First-principles data

SnSi5C4Ge2 (Cm, #8) | r²SCAN | average volume per atom: 14 Å³ per atom
orthorhombic BaF2 (Pnma) | GGA-PBE | average volume per atom: 19 Å³ per atom [measured: BaF2 (Fm-3m): volume 19.86 Å³/atom (diffraction)]
zinc-blende SiGe (F-43m) | revTPSS | average volume per atom: 22 Å³ per atom
CsRbZrF6 (P-3m1, #164), +0.75% uniaxial strain along [1-100] | GGA-PBEsol | average volume per atom: 18 Å³ per atom
KLaZr2O6 (I-42m, #121), -2.4% biaxial strain in the (001) plane | GGA-PBEsol | average volume per atom: 13 Å³ per atom
W2Mo5N7 (P-6m2) | SevenNet-0 (machine-learned potential) | average volume per atom: 10 Å³ per atom
A15 V3Au | GGA-PBE | average volume per atom: 14 Å³ per atom [measured: V3Au (Pm-3m): volume 15.57 Å³/atom (diffraction)]
cubic perovskite cesium manganese fluoride | GGA-PBEsol | average volume per atom: 16 Å³ per atom
GaIn2BSb4 (Pm, #6) | r²SCAN | average volume per atom: 29 Å³ per atom
Ge2CO6 (C2) | r²SCAN | average volume per atom: 11 Å³ per atom
hexagonal Y2O2S (P-3m1), +1% biaxial strain in the (11-20) plane | GGA-PBE | average volume per atom: 17 Å³ per atom
AlB5P6 (Cm), +1.6% uniaxial strain along [100] | PET-OMat-S (machine-learned potential) | average volume per atom: 13 Å³ per atom
CaPbTi2O6 (P4/mmm, #123) | GGA-PBEsol | average volume per atom: 12 Å³ per atom
CuAu-ordered Ga2PAs | GGA-PBE | average volume per atom: 22 Å³ per atom
In5N2P2As (I-4m2, #119), +2% biaxial strain in the (001) plane | PET-OMAD-S (machine-learned potential) | average volume per atom: 22 Å³ per atom
PtMoCSn (P3m1, #156), at 12 GPa | PET-OMat-S (machine-learned potential) | average volume per atom: 16 Å³ per atom
Ca2ZnO2Cl2 (I4/mmm, #139), at 5 GPa | GGA-PBEsol | average volume per atom: 15 Å³ per atom
RhCoAs (Pnma, #62), +1.2% uniaxial strain along [010] | GGA-PBE | average volume per atom: 13 Å³ per atom [measured: unstrained RhCoAs (Pnma): volume 12.99 Å³/atom (diffraction)]
Pb2BiNbO6 (P4/mmm) | GGA-PBE | average volume per atom: 16 Å³ per atom
PbSiS3 (R3c), -2% uniaxial strain along [0001] | PET-OMat-S (machine-learned potential) | average volume per atom: 29 Å³ per atom
TiTaSi2 (P-6m2, #187), -1.2% uniaxial strain along [001] | GGA-PBE | average volume per atom: 15 Å³ per atom
ZrTiSiGe (Pmmm, #47), +3% uniaxial strain along [001] | GGA-PBE | average volume per atom: 18 Å³ per atom
Ta3VS10 (P4mm, #99) | PET-OMat-S (machine-learned potential) | average volume per atom: 33 Å³ per atom
fluorite-type PtIn2, at 4 GPa | SevenNet-0 (machine-learned potential) | average volume per atom: 22 Å³ per atom [measured: PtIn2 (Fm-3m) at ambient pressure: volume 21.48 Å³/atom (diffraction)]
Sn7Si (Cm, #8), -0.75% biaxial strain in the (001) plane | PET-MAD-S 1.6 (machine-learned potential) | average volume per atom: 33 Å³ per atom
cubic cesium tin bromide (Pm-3m, #221) | SCAN | average volume per atom: 40 Å³ per atom
Sc4InAl2N7 (R3m), +0.75% uniaxial strain along [1-100] | GGA-PBE | average volume per atom: 11 Å³ per atom
Nd2MnRhO6 (P21/c, #14) | PBE+U | average volume per atom: 12 Å³ per atom
B2 TiZn (Pm-3m) | PET-OMat-S (machine-learned potential) | average volume per atom: 16 Å³ per atom
Sr2MnPtO6 (P4/mmm, #123) | GGA-PBE | average volume per atom: 12 Å³ per atom
ZrSi5C3Ge3 (Pm) | PET-OMat-S (machine-learned potential) | average volume per atom: 16 Å³ per atom
GaAlN2 (P3m1, #156), +0.5% biaxial strain in the (0001) plane | PET-OMat-S (machine-learned potential) | average volume per atom: 11 Å³ per atom